DFT results

crystal, space group, case, theory, remark, result, experimental value
MnNi3, I4/mmm, -, PBEsol, not the ground state, mean atomic volume 10.7 A^3/atom, MnNi3 (Pm-3m): volume = 11.60 Å³/atom (diffraction)
Cu2S3Zr, -, "neutral Cu-on-S antisite (next to 3 Cu and 1 Zr) in a sheet, 36 atoms/cell", HSE06, -, calculated largest spacing between adjacent energy levels near the Fermi level 1.393 eV; calculated ε(lowest unoccupied) − ε(highest occupied) 0.470 eV; M_tot per cell 1 Bohr magnetons; largest single-site spin moment (m_max) 0.192 Bohr magnetons, -
Al3As5In4P2, P1, "Si dopant on an As site (site 2 of 5), 1 out of 10", r2SCAN, doubtful, substitutional energy 1.91 eV, -
CuCNS, P63mc, "Pd substituting for Cu, 1 in 8", PBEsol+U, doubtful, M_tot per cell 0.218 Bohr magnetons; largest single-site spin moment (m_max) 0.093 Bohr magnetons, -